Computed values

DFT (PBE) run on Ti3HfSi4 (Pmmm), biaxially strained by -1% in the (001) plane finished: density of electronic states g(E) within roughly 0.2 eV on either side of the Fermi level = 0.569 states/eV per atom, strain energy per atom = 1.827 meV atom⁻¹, average in-plane normal stress (+ tensile, − compressive) = -1.807 GPa
DFT (PBE) run on Hf4SeS3Te4, sheet, -1% biaxial strain in its plane finished: density of electronic states g(E) within roughly 0.2 eV on either side of the Fermi level = 0.215 states/eV per atom
GFN1-xTB (tight binding) run on Ge3C (P3m1), biaxially strained by +2.4% in the (10-10) plane, cell otherwise fixed finished: density of electronic states g(E) within roughly 0.2 eV on either side of the Fermi level = 0.094 states/eV per atom, strain energy per atom = 14.22 meV atom⁻¹, average in-plane normal stress (+ tensile, − compressive) = 4.746 GPa
DFT (PBE) run on Mo6CoIr (Pm-3), +0.75% biaxial strain in the (111) plane finished: density of electronic states g(E) within roughly 0.2 eV on either side of the Fermi level = 1.235 states/eV per atom, spin polarization around the Fermi energy = -11.49 %, largest local magnetic moment (spin contribution) = 1.213 μ_B, strain energy per atom = 1.707 meV atom⁻¹, average in-plane normal stress (+ tensile, − compressive) = 2.584 GPa
rev-vdW-DF2 run on NiHgO4 (Amm2) finished: density of electronic states g(E) within roughly 0.2 eV on either side of the Fermi level = 0.507 states/eV per atom, spin polarization around the Fermi energy = -16.71 %, largest local magnetic moment (spin contribution) = 0.168 μ_B
rev-vdW-DF2 run on Sn2GeSi7 (R3m), -1.5% biaxial strain in the (0001) plane finished: density of electronic states g(E) within roughly 0.2 eV on either side of the Fermi level = 0.088 states/eV per atom, strain energy per atom = 5.369 meV atom⁻¹, average in-plane normal stress (+ tensile, − compressive) = -2.395 GPa
vdW-DF2 run on C49 zirconium disilicide, biaxially strained by -0.5% in the (001) plane finished: density of electronic states g(E) within roughly 0.2 eV on either side of the Fermi level = 0.270 states/eV per atom, strain energy per atom = 0.531 meV atom⁻¹, average in-plane normal stress (+ tensile, − compressive) = -1.004 GPa
rSCAN run on LiMg2Ge (F-43m) (remark: doubtful) finished: density of electronic states g(E) within roughly 0.2 eV on either side of the Fermi level = 0.373 states/eV per atom, Fermi velocity averaged over the Fermi surface = 8.094 10⁵ m/s
r2SCAN meta-GGA run on In2BAs3 (P3m1) finished: density of electronic states g(E) within roughly 0.2 eV on either side of the Fermi level = 0.048 states/eV per atom
RPBE+SOC run on Pt3PdSi4 (Pm), -1.5% uniaxial strain along [100] finished: density of electronic states g(E) within roughly 0.2 eV on either side of the Fermi level = 0.235 states/eV per atom
DFT (PBEsol) run on ScLa (P4/mmm), biaxially strained by +2% in the (001) plane, cell otherwise fixed finished: density of electronic states g(E) within roughly 0.2 eV on either side of the Fermi level = 1.161 states/eV per atom, Fermi velocity averaged over the Fermi surface = 3.750 10⁵ m/s
SCAN run on Ni (Im-3m) finished: density of electronic states g(E) within roughly 0.2 eV on either side of the Fermi level = 1.014 states/eV per atom, Fermi velocity averaged over the Fermi surface = 4.178 10⁵ m/s, spin polarization around the Fermi energy = -68.64 %, largest local magnetic moment (spin contribution) = 0.626 μ_B, energy relative to the face-centred cubic (fcc) structure = 126.6 meV atom⁻¹ [measured: Ni (Fm-3m): ordered moment 0.62 μB (for Ni, neutron scattering)]
r2SCAN meta-GGA run on YIn2GaSb4 (Pmm2) finished: density of electronic states g(E) within roughly 0.2 eV on either side of the Fermi level = 0.442 states/eV per atom
PW91 run on Nb3Ti2CN4 (Immm) finished: density of electronic states g(E) within roughly 0.2 eV on either side of the Fermi level = 0.424 states/eV per atom
PBEsol+SOC run on PbSi4CGe4 (Cm) (remark: doubtful) finished: density of electronic states g(E) within roughly 0.2 eV on either side of the Fermi level = 0.081 states/eV per atom
DFT (PBEsol) run on WTaO4 (P-6m2) finished: density of electronic states g(E) within roughly 0.2 eV on either side of the Fermi level = 0.491 states/eV per atom
DFT-LDA run on TiMoS3Te (P3m1), on the lattice of ZrMoS3Te finished: density of electronic states g(E) within roughly 0.2 eV on either side of the Fermi level = 0.573 states/eV per atom
revPBE+D3(BJ) run on K2AuGaH6 (Fm-3m), at 3 GPa finished: density of electronic states g(E) within roughly 0.2 eV on either side of the Fermi level = 0.120 states/eV per atom
DFT (PBEsol) run on Al5Cu4Ag (C2/m), under uniaxial strain of +2.4% in the [010] direction finished: density of electronic states g(E) within roughly 0.2 eV on either side of the Fermi level = 0.214 states/eV per atom
LAK run on L12 ZnPt3 finished: density of electronic states g(E) within roughly 0.2 eV on either side of the Fermi level = 0.896 states/eV per atom, Fermi velocity averaged over the Fermi surface = 4.417 10⁵ m/s
r2SCAN meta-GGA run on NbRuTiN3 (P3m1) finished: density of electronic states g(E) within roughly 0.2 eV on either side of the Fermi level = 0.319 states/eV per atom
WC run on GaZn2Mg6N (P4/mmm) (remark: doubtful) finished: density of electronic states g(E) within roughly 0.2 eV on either side of the Fermi level = 0.441 states/eV per atom
DFT (PBE) run on titanium(IV) carbide (Fm-3m), using the HfC cell parameters finished: density of electronic states g(E) within roughly 0.2 eV on either side of the Fermi level = 0.177 states/eV per atom, Fermi velocity averaged over the Fermi surface = 5.317 10⁵ m/s
DFT (PBE) run on Pt2RuMo3Si3 (P3m1), using the Mo3RuNi2Si3 cell parameters finished: density of electronic states g(E) within roughly 0.2 eV on either side of the Fermi level = 0.309 states/eV per atom